* 1T-HfSe<sub>2</sub> (space group No. 164), -2.4% isotropic strain within the (0001) plane: rVV10 average volume per atom 24.9 Å3/atom
* 27R-SiC, under uniaxial strain of -2% in the [0001] direction: PET-OMat-S (machine-learned potential) average volume per atom 10.3 Å3/atom [experiment: unstrained SiC (27-layer polytype, R3m): volume 10.34 Å³/atom (diffraction)]
* B<sub>7</sub>NAs<sub>6</sub> (space group No. 119): HSE06 average volume per atom 12.4 Å3/atom
* TiAl3 (space group P63/mmc): PET-OMAD-S (machine-learned potential) average volume per atom 15.4 Å3/atom
* HgZnSeTe (space group No. 24), under an applied pressure of 8 GPa: PBE0-1/3 average volume per atom 25.5 Å3/atom
* BaMgPt<sub>2</sub>Al (space group No. 119): LDA average volume per atom 20.7 Å3/atom
* Cd<sub>5</sub>S<sub>3</sub>Se<sub>2</sub> (space group No. 119), under uniaxial strain of +2% in the [001] direction: r2SCAN average volume per atom 26.8 Å3/atom
* Ta4Rh4Ga2BiSb (space group I-4): PET-MAD-S 1.6 (machine-learned potential) average volume per atom 18.7 Å3/atom
* Ag<sub>3</sub>Cu (space group No. 123): r2SCAN average volume per atom 15.9 Å3/atom
* Rb<sub>2</sub>AuCl (space group No. 166): HSE06 average volume per atom 40.9 Å3/atom
* Ge3Si4 (space group R3m): PET-OMat-S (machine-learned potential) average volume per atom 21.7 Å3/atom
* Cs<sub>2</sub>AlH<sub>5</sub> (space group No. 123): r2SCAN average volume per atom 19.9 Å3/atom
* InGa (space group No. 227): LDA average volume per atom 21.2 Å3/atom
* Zr<sub>4</sub>TeSe<sub>3</sub> (space group No. 107): LDA average volume per atom 20.6 Å3/atom
* SnGeSe<sub>4</sub> (space group No. 12), +1.5% isotropic strain within the (100) plane: BEEF-vdW average volume per atom 28.1 Å3/atom
* Ga<sub>3</sub>AlSbAs<sub>3</sub> (space group No. 156): r2SCAN average volume per atom 24.3 Å3/atom